Calculated properties

Pr3Cu4Ge4 (Immm), (011) surface | PET-MAD, on a structure that it relaxed and DFT didn't | E_ads(H) (MLIP relaxation and energy) -0.43 eV
GaPbSrF₇ (C2/m), element: F, temperature: 800, vacancies: 0 | PET-MAD, by classical dynamics (remark: an upper limit) | log10 of the F tracer diffusivity D* (or its upper limit) from 800 K MD simulations of the pristine crystal with a universal ML force field -8.30 cm²/s | log10 of the F-ion conductivity (or its upper bound) at 800 K in the defect-free crystal from MD with a universal machine-learning potential -3.28 S/cm
NbAsSeS (R3̄m) | DFT-r2SCAN | ρ 4.95 g cm⁻³ | signed distance to the hull of all other phases (positive above) 16 meV per atom | cohesive energy (E_coh) 4.52 eV per atom | density of states at the Fermi energy 0.40 per eV per atom
FeLa₂ (P4₂/mnm) | DFT-PBE | total magnetic moment per atom 0.00 μ_B/atom
WS₃Cl (P1̄) | r2SCAN+D4 | total magnetic moment per atom 0.00 μ_B/atom
HfO2: monoclinic HfO2 with 1 F, 1 La and 1 O added, and 1 Hf removed, in charge state −2, structure fd544d | Our DFT code (PBEsol) | ΔE vs. initial structure 0.10 eV
Pb₂OS (C2/c) | r2SCAN+rVV10 | enthalpy of formation -0.93 eV per atom
solid solution of 5 mol% AlP in GaP, Zn-doped at a level of 10^15.15 cm⁻³, grown under hydrogen (10^−1 bar, 1000 °C, anion share 0.55) and thermally annealed at 475 °C | VASP (PBEsol) | log₁₀ of the free-hole density nh in cm⁻³ 15.13 | log10 of the solubility limit in cm⁻³ 20.53 | μ − μ_sat -1.88 eV
Al₉Sr₂Ra₄ (R3̄m) | DFT-r2SCAN | volume 30.1 Å^3/atom
Pb₄Hf₉C₆ (R3̄m), (0001) surface plane | r2SCAN+rVV10 | electron work function 4.90 eV
Li2GeTeO6 (R3) | DFT-HSE06 | computed bandgap energy 5.26 eV; vs experimental value: band gap = 4.65 eV (powder, diffuse reflectance)
GaN with 15% AlN, doped with 10^15.3 cm⁻³ Sr, grown at 1250 °C with anion share 0.9 and 10^0 bar of hydrogen, annealed at 800 °C | VASP (PBEsol) (remark: hydrogen from H2 or its compound with the anion, whichever gives it the lower chemical potential) | acceptor level above the valence band maximum 0.565 eV
Zn (P3̄m1), face: (0 0 1) | PBEsol, with faces that a learned potential relaxed and DFT didn't | nanoparticle formation energy ΔEf at a size of 5 nm, using slab models relaxed only with a machine-learned interatomic potential 0.103 eV per atom
K2Tl10U3O15 (Cm) | DFT-PBEsol | ρ 8.85 g cm⁻³
SnInF₃ (P2₁2₁2₁) | DFT-r2SCAN | total magnetic moment per atom 0.00 μ_B/atom
IrMgSi (Pnma) | DFT-PBEsol | total magnetic moment per atom 0.00 μ_B/atom